Calculated properties

According to HISS, orthorhombic In3Hg6Nb2Ta (Cmmm) has a volume of 22.2 Å³ per atom.
According to r²SCAN, cubic Co2Mn (Fd-3m) has a volume of 12.2 Å³ per atom.
According to MACE-MPA-0 (machine-learned potential), monoclinic Bi2O3 has a volume of 17.2 Å³ per atom. Experimentally, Bi2O3 (P21/c) has a volume of 16.51 Å³/atom (diffraction).
At the GGA-PBEsol level, delafossite PdCoO2 (R-3m) shows a volume of 10.1 Å³ per atom.
According to r2SCAN+SOC, tetragonal In2AuAg (P4/mmm) (at p = 10 GPa) has a volume of 18.6 Å³ per atom.
According to GGA-PBEsol, CdHg5Se2Te4 (Cm) (at 1 GPa) has a volume of 31.8 Å³ per atom.
At the MACE-MPA-0 (machine-learned potential) level, cubic IrMoNbZr (F-43m) shows a volume of 17.2 Å³ per atom.
At the r²SCAN level, tetragonal AgHfZr (P4/nmm) shows a volume of 20.9 Å³ per atom.